First-principles data

* tetragonal BiOBr in P4/nmm: r2SCAN+rVV10 highest phonon frequency 526 cm-1, highest longitudinal phonon frequency at gamma 526 cm-1, mean phonon frequency 191 cm-1, Debye temperature of the mean phonon frequency 367 K, widest phonon gap 82 cm-1, zero point energy 35.6 meV/atom [experimental value: Debye temperature 168 K (single crystal, calorimetric, relaxation calorimetry)]
* MgSeO₄ in Cmcm, at a temperature of 300 K: r²SCAN cubic forces at classical thermal displacements percent of harmonic 14, four phonon percent of heat carrying phonons scattering 5, tunnelling percent of conductivity 4
* Ga₄SnO₈ in C2/m: HSE06 electronic permittivity 3.48, refractive index 1.86, birefringence 0.080, reflectance below the gap 0.091, electronic polarisability 16.2 Å³ per formula unit
* MgCdS₂ in P4̄m2: r²SCAN electronic permittivity 4.53, ionic permittivity 3.00, refractive index 2.13, birefringence 0.014, reflectance below the gap 0.130, electronic polarisability 12.4 Å³ per formula unit